First-principles data

According to r2SCAN meta-GGA, Na substituting for Ca in CaMgZn4As4 (space group P2/m) (1 in 4) has a calculated widest DOS gap near the Fermi level EF of 0.620 eV and a calculated gap between the highest occupied and lowest unoccupied levels of 0.000 eV.

According to DFT (PBE), tetragonal CdCu2SiSe4 (space group No. 82) has a calculated widest DOS gap near the Fermi level EF of 0.465 eV and a calculated gap between the highest occupied and lowest unoccupied levels of 0.465 eV.

Experiment gives SnSSe (alloy, P-3m1) a band gap of 1.59 eV (nanostructure, diffuse reflectance). According to SCAN, Cl replacing Se (site 1 of 2) in trigonal SnSSe (space group No. 156) (1 of 8 replaced) has a calculated widest DOS gap near the Fermi level EF of 0.704 eV and a calculated gap between the highest occupied and lowest unoccupied levels of 0.000 eV.

In experiments on GeO2 (P42/mnm), the band gap is 4.68 eV (rutile). According to PBE0@PBE, rutile germanium oxide (space group No. 136) has a calculated widest DOS gap near the Fermi level EF of 4.318 eV and a calculated gap between the highest occupied and lowest unoccupied levels of 4.318 eV.